DFT results

Crystal	Symmetry	Theory	Mean atomic volume [A^3/atom]	measured
Ag2HgSiSe4	I-42m	HSE06+D3	25	-
fcc Cu	-	r²SCAN	11	volume = 11.81 Å³/atom (diffraction)
Zr₃LiTe₆	P3̄m1	optB86b-vdW	28	-
Rb2ZnSnSe4	I-42m	r²SCAN	30	-
Zr₃ScN₄	Pm3̄m	r²SCAN	12	-
SnPdNd	P6̄2m	BEEF-vdW	24	-
Y6UO12	R-3	r²SCAN	14	-
Ba₈Zn₇TcC₈O₂₄F₁₆	Pm	r²SCAN	13	-